First-principles data

We ran r²SCAN+SOC on HfIr (space group Pmma) and found that its mean atomic volume is 17.4 Å3/atom.
We ran DFT-PBEsol on IrCu2 (space group P-62m) and found that its density of states within about 0.2 eV of the Fermi energy is 0.642 states/eV per atom, its isotropic shear modulus μ (Hill approximation) is 33.68 GPa, its aggregate Young's modulus Y (VRH) is 96.09 GPa, its stiffness matrix element C11 is 277.7 GPa, its stiffness matrix element C12 is 203.3 GPa and its stiffness matrix element C13 is 143.4 GPa.
We ran HISS on TiIrRhAl₆ (space group P4mm) and found that its calculated energy band gap is 0.00 eV.
We ran r²SCAN+D3(BJ) on CIN (space group R3m) (at 1 GPa) (remark: without LO-TO splitting) and found that its top zone-centre optical mode is 2221 cm⁻¹. Experiment gives CIN (R3m) at ambient pressure a highest zone-centre phonon of 2172 cm⁻¹ (78 K, Raman).
We ran SG4 on wurtzite ZnS (space group P6₃mc) (+2.25% shear strain between [0001] and [1-100]) and found that its ε_s is 8.8. Measurements on unstrained ZnS (phase not stated) find a static permittivity of 8.3 (300 K).
When SrAgBi (space group I4₁md) is calculated with SCAN+rVV10, the density of states within about 0.2 eV of the Fermi energy is 0.270 states/eV per atom.
When Ta₄Rh₃Au (space group I4/mmm) is calculated with SCAN, the density of states within about 0.4 eV of the Fermi energy is 0.683 states/eV per atom.
We ran DFT-HSE06 on ordered LaSb₀.₅As₀.₅ (space group R3̄m) and found that its calculated energy band gap is 0.00 eV.
We ran DFT-HSE06 on delta′-Ti₂N (space group I4₁/amd) (+1% biaxial strain in the (001) plane) and found that its density of states within about 0.2 eV of the Fermi energy is 0.281 states/eV per atom, its strain-induced change in total energy is 3.870 meV atom⁻¹ and its mean in-plane stress σ_∥ (positive = tensile) is 4.882 GPa.
When Pd2Si (space group P-62m) is calculated with MS1, the heat of formation is -0.71 eV/atom. When it is measured, the formation enthalpy is -0.828 eV/atom (298 K).
When SnGe5C2 (space group Cmm2) (at 8 GPa) is calculated with DFT (LDA), the density of states within about 0.2 eV of the Fermi energy is 0.203 states/eV per atom.
We ran DFT-r2SCAN on RuWO₅ (space group I4mm) and found that its density of states within about 0.2 eV of the Fermi energy is 0.360 states/eV per atom, its spin polarization ratio near the Fermi energy is -40.78 % and its largest on-site spin moment is 0.916 μB.
We ran DFT-r2SCAN on CuIn5S4Se4 (space group P-42m) and found that its lowest Γ-point phonon frequency excluding acoustic modes (imaginary reported as negative) is 44.66 cm⁻¹, its average κ_L at 300 K is 3.784 W/(m·K), its lattice thermal conductivity κ_⊥ (normal to c) at 300 K is 4.056 W/(m·K), its c-axis lattice thermal conductivity at 300 K is 3.240 W/(m·K) and its directionally averaged lattice thermal conductivity at 300 K without isotope scattering is 3.812 W/(m·K).
When YAgIn₅ (space group P4/mmm) is calculated with PET-OMAD-S (machine-learned potential), the stiffness matrix element C44 is 15.36 GPa, the isotropic Poisson ratio (VRH) is 0.376, the polycrystalline P-wave velocity is 3.198 km s⁻¹, the transverse elastic wave velocity in the polycrystal is 1.425 km s⁻¹ and the Debye temperature from elastic constants is 166.3 K.
When Sr₄SbTe₂Cl (space group I4/mmm) (+2.4% biaxial strain in the (100) plane, other dimensions held) is calculated with r²SCAN50, the calculated energy band gap is 3.94 eV.
We ran DFT-r2SCAN on ordered Mg₀.₅Zn₀.₅Te (space group R3m) and found that its density is 4.605 g cm⁻³, its avg. NN distance r_NN is 2.689 Å, its unit-cell parameter a is 4.436 Å, its lattice constant c is 21.89 Å and its avg. NN distance at the Te site (4 neighbors) is 2.724 Å.
When Sc₂AsPSe₈ (space group P1) (on the lattice of Au2AsPSe8) is calculated with PET-MAD-S 1.6+D3(BJ) (machine-learned potential), the lowest Γ-point phonon frequency excluding acoustic modes (imaginary reported as negative) is 22.53 cm⁻¹.
When ordered Mg₀.₂Zn₀.₈S₀.₈Se₀.₂ (space group R3m) is calculated with DFT-PBEsol (remark: without LO-TO splitting), the top zone-centre optical mode is 388 cm⁻¹.
When Sc₂GaC (space group R3m) is calculated with PET-MAD-S 1.6 (machine-learned potential), the isotropic shear modulus μ (Hill approximation) is 40.72 GPa, the aggregate Young's modulus Y (VRH) is 104.4 GPa, the stiffness matrix element C11 is 143.1 GPa, the stiffness matrix element C12 is 61.38 GPa, the stiffness matrix element C13 is 38.69 GPa and the stiffness matrix element C33 is 154.1 GPa.
We ran r²SCAN+rVV10 on ordered Cd₀.₂Mg₀.₂Zn₀.₆S₀.₄Te₀.₆ (space group Cm) and found that its m_e* is 0.16 m_0.
When Sc3Cu2Sn3 (space group P-62m) is calculated with PET-OMat-S (machine-learned potential), the mean atomic volume is 20.3 Å3/atom.
When rock salt GaTe (space group Fm3̄m) (+0.75% biaxial strain in the (001) plane) is calculated with DFT (LDA), the density of states within about 0.2 eV of the Fermi energy is 0.388 states/eV per atom, the mean carrier speed at the Fermi energy is 11.71 10⁵ m/s, the strain-induced change in total energy is 0.827 meV atom⁻¹ and the mean in-plane stress σ_∥ (positive = tensile) is 0.785 GPa.
When ScIrSn (space group F4̄3m) is calculated with DFT-r2SCAN, the density is 9.250 g cm⁻³, the avg. NN distance r_NN is 2.748 Å, the unit-cell parameter a is 6.346 Å and the avg. NN distance at the Ir site (8 neighbors) is 2.748 Å.
When HgAl₄Sb₄S (space group R3m) is calculated with DFT (LDA), the calculated direct band gap is 0.230 eV.